Calculated properties

Formula; Symmetry; Case; Theory; Remark; Result; observed
CdHg5Se5S; Pm; -; Stillinger-Weber (force field); -; "modulus of rigidity (Hill average) 21.49 GPa; modulus of elasticity (Hill average) 56.92 GPa; maximum zone-centre vibrational frequency of the computational cell 336.7 cm^-1; energy of mixing ΔE_mix (reference states: CdHg5S6 and CdHg5Se6, both in space group Pm) 2.878 meV atom⁻¹"; -
tetragonal Fe2As; P4/nmm; neutral vacancy on the Fe sublattice (V_Fe) (12-fold site), As-rich case, periodic cell with 24 atoms; GGA-PBE; -; defect formation enthalpy ΔH_f 0.48 eV; -
Cd4Se3Te; Pmm2; -; AM05; -; volume 30.1 Å³ per atom; -
GaAlN2; P3m1; O substituting for N (next to 4 Al), 25% O; GGA-PBE; doubtful: the moment doesn't fit the electron count, so bands are partly filled on this k-mesh; "calculated maximum gap around the Fermi energy 1.108 eV; calculated E_gap (HOMO-LUMO) 0.000 eV"; -
NbWS4; P-6m2; Ta-for-Nb substitution (Ta_Nb), substitution level 1/4; PBE+D3(BJ); -; "a 3.224 angstrom; cell parameter along the c axis 12.00 angstrom; average distance from the dopant site to its 6 nearest neighbors 2.447 angstrom; per-atom volume change ΔV/V_0 0.171 %"; -
Na2Be2O3; P21/c; (001) surface, 4.9 Å film; r²SCAN; -; electron affinity χ 1.36 eV; -
NbSnS2Se2; Pmm2; -; LDA; -; density of states N(E) averaged over approximately E_F ± 0.4 eV 0.332 states/eV per atom; -
(100) In2TeS surface; Pmn21; slab thickness = 8.4 Å; HSE06@PBE; -; calculated band-gap energy 1.42 eV; -
half-Heusler TiCoSb; F-43m; Sn-for-Sb substitution (Sn_Sb), substitution level 1/8; TPSS; doubtful; "net spin magnetic moment per cell 0.002 μB; largest local spin magnetic moment μ_spin 0.000 μB"; -
K3ZnH5; I4/mcm; Cs substituting for K (10-fold site), 1 in 12; HSE06@PBE; -; "calculated maximum gap around the Fermi energy 4.489 eV; calculated E_gap (HOMO-LUMO) 4.489 eV"; -
Pb3Sn; C2/m; -; PW91; doubtful: it includes the strain energy of another functional's geometry; formation enthalpy 0.04 eV atom⁻¹; -
(11-20) NiCuAl3 surface; P3m1; slab thickness = 6.1 Å; MACE-MPA-0 (machine-learned potential); -; surface energy σ 1.33 J/m^2; -
Hf2ZrS6; C2/m; -; PBE+D3(BJ); -; volume 21.7 Å³ per atom; -
Ga2TeSe; P3m1; sheet, 2 layers; LDA; doubtful; electron affinity χ 4.54 eV; -
GeAsSe; -; In substituting for Ge (site 2 of 2) in a sheet, 1 in 8; GGA-PBEsol; -; electron work function 5.59 eV; -
rock-salt HfN; -; C-for-N substitution (C_N), substitution level 1/16; LDA; doubtful: it includes the strain energy of another functional's geometry; substitution energy 2.25 eV; -
(11-20) InAlSb2 surface; P3m1; slab thickness = 4.5 Å; GGA-PBEsol; -; surface energy σ 0.43 J/m^2; -
HfZrSe2Te2; P2/m; nanosheet, thickness 1 layer; revPBE; -; density of states N(E) averaged over approximately E_F ± 0.2 eV 0.185 states/eV per atom; -
(10-10) W2Ta surface; P-3m1; slab thickness = 15.8 Å; GGA-PBE; -; electron work function 4.19 eV; -
AgCuNiSn; Pmn21; -; GGA-PBE; -; density of states N(E) averaged over approximately E_F ± 0.2 eV 0.421 states/eV per atom; -
TaC; P63mc; -; GGA-PBEsol; -; density of states N(E) averaged over approximately E_F ± 0.4 eV 0.349 states/eV per atom; -
Co3Tc; Pm-3m; -; MACE-MPA-0 (machine-learned potential); -; compression modulus 207 GPa; -
GaAlAsSb; P3m1; -; PET-MAD-S 1.6+D3(BJ) (machine-learned potential); -; volume 25.5 Å³ per atom; -
As2Se3; P21/c; sheet, 2 layers; HSE06; -; calculated band-gap energy 1.82 eV; bulk As2Se3 (P21/c): band gap = 1.8 eV
MgCdZnTe3; P3m1; -; PET-OMat-S (machine-learned potential); -; volume 33.4 Å³ per atom; -
Ta2AsP; Imm2; (010) surface, 10.2 Å film; GGA-PBEsol; -; "average distance from each atom to its closest neighbor 2.512 angstrom; slab thickness d between the centres of the outermost atoms 8.841 angstrom; min. internuclear distance 2.459 angstrom"; -
Td-TaIrTe4; -; nanosheet, thickness 1 layer; r²SCAN+D3(BJ); -; electron work function 4.50 eV; -
4H-SiC; P63mc; N-for-C substitution (N_C) (site 2 of 2), 1-in-16 doping, with -1% equibiaxial strain parallel to (0001); GGA-PBE; -; substitution energy 0.09 eV; -
chalcopyrite MgSiAs2; I-42d; Te-for-As substitution (Te_As), substitution level 1/16; r²SCAN; -; "calculated maximum gap around the Fermi energy 1.337 eV; calculated E_gap (HOMO-LUMO) 0.000 eV"; undoped MgSiAs2 (I-42d): band gap = 1.83 eV
Hf6NiSb2; P31m; Ge-for-Sb substitution (Ge_Sb), substitution level 1/6; r²SCAN; doubtful: it includes the strain energy of another functional's geometry; substitution energy -0.08 eV; -
(010) BaSbBr surface; Fdd2; slab thickness = 5.1 Å; GGA-PBEsol; -; surface energy σ 0.31 J/m^2; -
α-quartz GeO2; P3221; (0001) surface, 9.6 Å film; r²SCAN; -; E_vac − E_VBM 8.73 eV; -